Cs2Bi8Se13 (P21/m): theory against experiment

### Volume
| source | value | notes |
|---|---|---|
| lab | 30.72 Å³/atom | diffraction |
| r2SCAN+rVV10 | 31.15 Å³/atom | calculated |